DFT results

When monoclinic Li2CeBr2Cl4 [C2/m] is calculated with the Hubbard-I limit (on PBEsol, with multiplets scaled to measurement), the f ion's valence in the Hubbard-I limit is 3 and the energy to bring an electron from the filled bands into the f shell, in the Hubbard-I limit is 6.2 eV.

When cubic LiGdIrH6 [F-43m] is calculated with the Hubbard-I limit (on PBEsol, with multiplets scaled to measurement), the f ion's valence in the Hubbard-I limit is 3 and the energy to bring an electron from the filled bands into the f shell, in the Hubbard-I limit is 3.4 eV.

We ran the Hubbard-I limit (on PBEsol, with multiplets scaled to measurement) on tetragonal GdHfH4 [P4/mmm] and found that its f ion's valence in the Hubbard-I limit is 3 and its energy to bring an electron from the filled bands into the f shell, in the Hubbard-I limit is 4.8 eV.

When hexagonal DyHS [P-6m2] is calculated with the Hubbard-I limit (on PBEsol, with multiplets scaled to measurement), the f ion's valence in the Hubbard-I limit is 3 and the energy to bring an electron from the filled bands into the f shell, in the Hubbard-I limit is 4.4 eV.

We ran the Hubbard-I limit (on PBEsol, with multiplets scaled to measurement) on hexagonal PrPt4B [P6/mmm] and found that its f ion's valence in the Hubbard-I limit is 3 and its energy to bring an electron from the filled bands into the f shell, in the Hubbard-I limit is 2.7 eV.

When monoclinic CeP5 [P21/m] is calculated with the Hubbard-I limit (on PBEsol, with multiplets scaled to measurement), the f ion's valence in the Hubbard-I limit is 3 and the energy to bring an electron from the filled bands into the f shell, in the Hubbard-I limit is 4.1 eV.